Calculated properties

crystal, space group, case, method, remark, result, expt.
Mg3CuO4, #221, "Fe_{Mg}, on 1 of 12 sublattice sites", r2SCAN, "doubtful: a missing or small moment may come from starting with too little spin, or none", net spin moment of the cell 7.019 μB, -
ZrGeTe4, #36, -, PBE+D3(BJ), doubtful: the gap is so narrow that the bands may be crossed or inverted, theoretical band gap 0.14 eV, band gap = 0.5 eV (photoresponse onset)
tetragonal perovskite SrHfO3(100) surface, -, film thickness 5.7 Å, PBEsol, -, surface energy 1.19 J/m2, -
TaSi3C4, #8, "neutral Vac_{Si} (site 1 of 3), periodic cell with 24 atoms", r2SCAN, -, density of states within about 0.4 eV of the Fermi level 0.265 states/eV per atom, -
WC-type NbN, P-6m2, "neutral O interstitial, 36-atom cell, Nb-rich", PBEsol, -, formation energy 0.46 eV, -
Sb2STe2, C2/m, "(010) surface, 6.2 Å film", PBE, -, ionization energy 4.76 eV, -
HfTiSiGeO8, #119, -, WC, -, volume 10.7 Å³/atom, -
Mg2HgZn2Te5, #160, -, RPBE, -, theoretical band gap 0.89 eV, -
Tl2CdGeTe4(100) surface, #121, film thickness 4.2 Å, MACE-MPA-0 (machine-learned potential), -, surface energy 0.10 J/m2, -
HfMoN2, #187, -, LDA, -, density of states within about 0.4 eV of the Fermi level 0.291 states/eV per atom, -
HfTi2C3, #71, -, PBEsol, -, formation energy -0.91 eV/atom, -
ScGe2SbS5, #156, "sheet, 1 ML", HSE06, doubtful, ionization energy 6.57 eV, -
BPS4(100) surface, #82, film thickness 7.9 Å, r2SCAN, -, electron affinity 3.51 eV, -
Ga6Te2SeS3, -, sheet, r2SCAN, -, highest zone-centre vibration of the computed cell 324.4 cm⁻¹, -
Ge3Si3N8, #166, "S_{N} (next to 2 Ge and 2 Si), on 1 of 16 sublattice sites", SevenNet-0+D3(BJ) (machine-learned potential), -, substitution energy 2.49 eV, -
rhombohedral LaOF(0001) surface, -, film thickness 20.1 Å, PW91, -, ionization energy 5.63 eV, -
Ni2GaAl2, P3m1, -, SevenNet-0 (machine-learned potential), -, elastic constant C44 34.06 GPa, -
Hf2AgCd, #99, "neutral Ag_{Hf} (next to 4 Ag and 8 Hf), -1.5% biaxial (001) strain, 32-atom supercell, elemental reference states", PBE, -, formation energy 0.83 eV, -
cubic perovskite ScRh3B, -, -, LDA, -, density of states within about 0.4 eV of the Fermi level 0.521 states/eV per atom, -
FeSi-type PtAl(110) surface, -, film thickness 3.4 Å, PBEsol, -, mean distance to the nearest neighbour 2.451 Å; distance between the film's outermost nuclei 2.921 Å; shortest distance between two atoms 2.409 Å, -
Ge3Si5, #160, "neutral Vac_{Ge} (site 1 of 3), periodic cell with 32 atoms", PBEsol, -, mean outward shift of the defect site's first shell of neighbours -0.209 Å; largest shift of a host atom 0.215 Å, -
B2NP, #160, -, SevenNet-l3i5 (machine-learned potential), doubtful: it relaxed to a cell whose proportions differ from the given one's by over 8%, formation energy -0.32 eV/atom, -
Mo2S3Se, #6, "sheet, number of layers: 2", LDA, doubtful, ionization energy 5.55 eV, -
InGa2Al2As5(010) surface, #8, film thickness 4.1 Å, PBE+D3, -, electron affinity 3.67 eV, -
CoPt2Ni2(010) surface, #44, film thickness 7.2 Å, PW91, doubtful: it includes the strain energy of another functional's geometry, surface energy 1.94 J/m2, -
Sc3AlInN5, #8, -, PET-MAD-S 1.6 (machine-learned potential), -, transverse speed of sound in a polycrystal 5.168 km/s; elastic Debye temperature 765.7 K, -
Mg3Sn2SiN6, #157, -, PW91, doubtful: it includes the strain energy of another functional's geometry, energy of mixing from MgSnN2 and MgSiN2 in the P3m1 structure -32.35 meV/atom, -
wolframite-type MnMoO4, P2/c, "In substituting for Mn, 1 in 4", r2SCAN, "not the ground state; doubtful: the moment doesn't fit the electron count, so bands are partly filled on this k-mesh", net spin moment of the cell 14.92 μB; largest spin moment on one atom 4.329 μB, -
LaMn2Si2, I4/mmm, "neutral Si vacancy, 25-atom cell", PBE, -, mean outward shift of the defect site's first shell of neighbours 0.015 Å; largest shift of a host atom 0.254 Å, -
A-type Lu2O3(0001) surface, -, film thickness 5.7 Å, PBE, doubtful: it includes the strain energy of another functional's geometry, surface energy 0.61 J/m2, -
Pb2SSe(110) surface, #99, film thickness 12.3 Å, r2SCAN, -, surface energy 0.19 J/m2, -
HfZrCrN3, #156, "neutral Vac_{N} (next to 3 Cr and 3 Hf), periodic cell with 36 atoms", PBE, -, mean outward shift of the defect site's first shell of neighbours 0.027 Å; largest shift of a host atom 0.057 Å, -